TiPdSi (space group P63mc) was studied in HSE06, where its K0 equals 164 GPa.
the Mg-Ga compound Mg₇Ga (space group No. 187) was studied in MACE-MPA-0 (machine-learned potential), where its K0 equals 38 GPa.
Gd3YCd12 (space group P-6m2) was studied in PET-OMat-S (machine-learned potential), where its K0 equals 53 GPa.
Nb2CoZn (space group P4/mmm) was studied in PBEsol, where its K0 equals 180 GPa.
Within PET-OMat-S (machine-learned potential), Sr₂CaCoS₆ (strontium calcium cobalt sulfide) (space group No. 14) (on the lattice of Sr2CaIrS6) is found to have a K0 of 44 GPa.
Within PBEsol, CaSiN₂ (space group No. 122) is found to have a K0 of 143 GPa.
Within PET-OMat-S (machine-learned potential), Pb₂Cd₂SnSe₅ (lead cadmium tin selenide) (space group No. 166) (R-3m order with 25% unlike pairs) is found to have a K0 of 51 GPa.
the Ti-Ag compound TiAg (space group No. 141) was studied in r2SCAN, where its K0 equals 112 GPa.
Within SevenNet-l3i5 (machine-learned potential), Cr3AlN2 (space group P63/mmc) (on the lattice of Ti3AlN2) is found to have a K0 of 148 GPa.
YAgSe₂ (yttrium silver selenide) (space group No. 166) was studied in PBEsol, where its K0 equals 69 GPa.
Sr2PbO2S2 (space group C2/m) was studied in r2SCAN, where its K0 equals 60 GPa.
the Y-Co-In compound Y₂Co₄In₃ (space group No. 164) was studied in PET-OMat-S (machine-learned potential), where its K0 equals 92 GPa.
Experimentally, HgTe (zincblende, F-43m) has a bulk modulus of 43 GPa. wurtzite HgTe was studied in PET-OMat-S (machine-learned potential), where its K0 equals 32 GPa.
Within PBEsol, the Y-Ru-Cd compound YRu₂Cd₃ (space group No. 191) is found to have a K0 of 120 GPa.
Within MACE-MPA-0 (machine-learned potential), the W-Ru-Ni compound W₂Ru₅Ni (space group No. 38) is found to have a K0 of 338 GPa.
Within r2SCAN, the Sr-La-Mg compound SrLa₄Mg (space group No. 123) is found to have a K0 of 23 GPa.
CdSn₂Se₂Te (space group No. 69) was studied in PET-OMat-S (machine-learned potential), where its K0 equals 44 GPa.
Within MACE-MPA-0 (machine-learned potential), RhSbTe (space group Pmn21) is found to have a K0 of 100 GPa.
AuPb (space group P63/mmc) (on the lattice of AuSn) was studied in r2SCAN, where its K0 equals 116 GPa.
CsNa2TaSe4 (space group I-42m) (on the lattice of CsNa2VSe4) was studied in r2SCAN, where its K0 equals 24 GPa.
Within PBEsol, Al₄BP₅ (space group No. 119) is found to have a K0 of 96 GPa.
Within PET-OMat-S (machine-learned potential), the Ta-W compound Ta₃W₄ (space group No. 139) is found to have a K0 of 245 GPa.
Within PBEsol, Ag2AuGaF6 (space group C2/m) is found to have a K0 of 56 GPa.
Within PET-OMat-S (machine-learned potential), the Cr-Mn-Al compound Cr₂Mn₃Al (space group No. 123) is found to have a K0 of 177 GPa.
the Mn-Al-Pb compound MnAl₆Pb₂ (space group No. 189) was studied in r2SCAN, where its K0 equals 52 GPa.
CoSb₂O₆ (space group No. 162) was studied in r2SCAN, where its K0 equals 147 GPa.
Within PBEsol, the V-Ru-Zn compound VRu₂Zn (space group No. 225) is found to have a K0 of 254 GPa.
Pt5Al (space group Cmmm) was studied in EAM (force field), where its K0 equals 256 GPa.
the Fe-Co-Pd compound FeCoPd₂ (space group No. 156) was studied in EAM (force field), where its K0 equals 175 GPa.
Within PET-OMat-S (machine-learned potential), Mg₄Ag₂Au₄InGa (space group No. 10) is found to have a K0 of 76 GPa.
When SnSe (GeS-type orthorhombic (Phase I), Pnma) is measured, the bulk modulus is 39.8 GPa (powder, 300 K, EOS fit to synchrotron XRD P-V data). SnSe (tin selenide) (space group No. 186) was studied in r2SCAN+rVV10, where its K0 equals 29 GPa.
the Pd-Pb compound Pd₇Pb (space group No. 225) was studied in HSE06, where its K0 equals 158 GPa.